compound  space group  case  measured  method  remark  computed band-gap energy [eV]
lanthanum monoselenide  -  slab cut parallel to the (001) plane, about 9 Å thick, with Gd for the outermost La  -  PW91  -  0.00
beta-germanium nitride  -  (0001)-oriented surface, 4.7 Å film  -  GLLB-SC  -  1.32
AgCuS2  P2_1/c  (010)-oriented surface, 4.8 Å film  -  DFT (PBEsol)  -  0.00
Sn2S3Te  P2_1/m  -  -  HSE06 hybrid DFT  doubtful: the step to a band edge, which was taken from another method's bands, may not hold here  0.00
beta-silicon nitride  P6_3/m  (0001)-oriented surface, 5.8 Å film  bulk Si3N4 (amorphous): band gap = 5.0 eV (stoichiometric)  revPBE+D3(BJ)  -  2.41
PbO  Pmn21  sheet, 4 layers  bulk PbO (α, P4/nmm): band gap = 1.96 eV (direct)  DFT-LDA  -  1.76
CdHgS2  R3m  (11-20)-oriented surface, 8.3 Å film  -  HSE06@PBE  -  2.00
BaZrPCl  -  two-dimensional crystal  -  DFT (PBEsol)  -  0.49
AuInSn  -  slab cut parallel to the (110) plane, about 9 Å thick  -  DFT (PBE)  -  0.00
zinc germanium nitride  P3m1  -  ZnGeN2 (Pna21): band gap = 3.4 eV (photoluminescence)  HSE06 hybrid DFT  -  0.29
indium monoselenide  R3m  two-dimensional crystal, 3 layers  InSe (layered, R3m): optical gap = 1.73 eV (few layers, 3 layers, 8 K, photoluminescence)  PBE0@PBE  -  1.95
TiCo2Al  P4/mmm  (110)-oriented surface, 6.2 Å film  -  DFT (PBE)  -  0.00
aluminum tantalate  C2/m  (100)-oriented surface, 11.6 Å film  -  DFT (PBE)  -  4.03
beta-Ga2Se3  Cc  (010) surface, 17.5 Å film  bulk Ga2Se3 (β, Cc): band gap = 1.98 eV (300 K, electrical)  DFT (PBEsol)  -  1.26
Pb2SSe  R-3m  -  PbS0.5Se0.5 (alloy, Fm-3m): band gap = 0.33 eV (300 K)  HSE06 hybrid DFT  -  0.93
BaSrO2  P4/mmm  (110) surface, 10.7 Å film  -  PBE0@PBE  -  3.93